Li2EuGeS4 (I-42m, tetragonal) | vdW-DF3-opt2 | calculated band gap: 0.0 eV; vs observed: band gap 2.54 eV (tetragonal)
B33 HfPt | r2SCAN+rVV10 | cohesive energy: 7.61 eV per atom
half-Heusler HfCoSb | PBE+D3 | calculated smallest direct band-gap energy Eg,dir: 1.91 eV
CeN (Fm-3m) | LAK | calculated band gap: 0.0 eV; vs observed: band gap 0 eV (a metal, no gap)
iseite (Mn2Mo3O8) | vdW-DF-cx | spin moment at the Mn site: 3.87 Bohr magnetons | spin moment at the Mo site: 0.01 Bohr magnetons; vs observed: ordered moment 4.2 μB (for Mn, 2 K, neutron powder diffraction)
hexagonal FeGe (P6/mmm) | LAK | spin moment at the Fe site: 2.79 Bohr magnetons; vs observed: ordered moment 1.6 μB (single crystal, for Fe, 4.2 K, single-crystal neutron diffraction)
tetraberyllium boride (P4/nmm, tetragonal) | B3LYP | lattice parameter along the a axis: 3.342 Å | unit-cell edge length c: 6.998 Å; vs observed: a = 3.369, c = 7.05 Å (diffraction)
SrTa2O6 (Pnma) | r2SCAN+rVV10 | cohesive energy: 7.31 eV per atom
bcc barium | B3LYP | atomic volume: 68 A^3/atom; vs observed: volume 62.50 Å³/atom (5 K, diffraction)
α-ferric oxide (R-3c, rhombohedral) | rev-vdW-DF2 | B0: 174 GPa; vs observed: bulk modulus 206.6 GPa (adiabatic)
sodium ditungstate (Cmce, orthorhombic) | HSE06, corrected for spin-orbit coupling | formation energy per atom: -2.2 eV per atom; vs observed: formation enthalpy -2.266 eV/atom (298 K)
half-Heusler yttrium platinum antimonide | BEEF-vdW | calculated band gap: 0.0 eV; vs observed: band gap 0.16 eV (high-temperature resistivity)